Simulation summary

PBE predicts that ScTaO4 (I41md) has a ΔH_f of -3.2 eV per atom.

MACE-MPA-0 (machine-learned potential) gives NbTaK₂O₆ (P4/mmm) a bulk modulus B_0 of 167 GPa.

PET-OMat-S (machine-learned potential) gives Pd₆FeMn (P4/mmm) a volume per atom of 15 Å³ per atom.

r2SCAN predicts that Ag₃KSe₂ (C2/m) (+1.5% biaxial strain in the (010) plane) has an energy relative to the unstrained structure of 1.713 meV atom⁻¹ and a ⟨σ_∥⟩ (tension positive) of 0.791 GPa.

HSE06@PBE gives spinel tin(IV) nitride (Fd3̄m) (at 9 GPa) a computed bandgap of 2.0 eV. As measured, Sn3N4 (Fd-3m) at ambient pressure has a band gap of 1.6 eV (powder, soft X-ray absorption and emission spectroscopy).

PBEsol predicts that lanthanum disilicide (P4₁32) (on the lattice of SrSi2) has a D(E) averaged from about 0.4 eV below to about 0.4 eV above E_F of 0.733 states/eV per atom, a C11 of -62.27 GPa, a C12 of 129.9 GPa and a C44 of 17.72 GPa.

LDA gives TiMoSe2Te2 (P-6m2) a ΔH_f of -0.6 eV per atom.

r2SCAN gives BiTl₆SbO₆ (Cm) (remark: doubtful: it includes the strain energy of another functional's geometry) a ΔH_f of -0.9 eV per atom.

rigid-ion Morse (force field) gives Li2Ba2Mg2O5 (P-3m1) (remark: without LO-TO splitting) a top zone-centre optical mode of 720 1/cm.

HSE06 predicts that Sn₃ZrTe₈ (R3̄m) has a computed bandgap of 0.0 eV.

MACE-MPA-0 (machine-learned potential) gives Ti₂ZrHfSe₈ (Pm) a bulk modulus B_0 of 57 GPa.

r2SCAN gives Ti2SiGe (C2/m) (+2.4% biaxial strain in the (001) plane) a D(E) averaged from about 0.2 eV below to about 0.2 eV above E_F of 0.518 states/eV per atom and a ⟨σ_∥⟩ (tension positive) of 3.776 GPa.

PBE predicts that Pb3ZrTi2O9 (P4mm) (+2% uniaxial strain along [110]) has a harmonic mean of the directional hole effective masses of 0.599 mₑ, an energy relative to the unstrained structure of 2.298 meV atom⁻¹ and an axial stress under uniaxial loading (tensile positive) of 2.322 GPa.

PBEsol gives NbZr3O8 (Pmmm) (remark: without LO-TO splitting) a top zone-centre optical mode of 663 1/cm.

PBE predicts that Nb₂LiNaO₆ (R3) has a computed bandgap of 3.2 eV.

PBEsol gives Sn₂InAu (P4mm) (+0.5% biaxial strain in the (001) plane) a volume per atom of 23 Å³ per atom.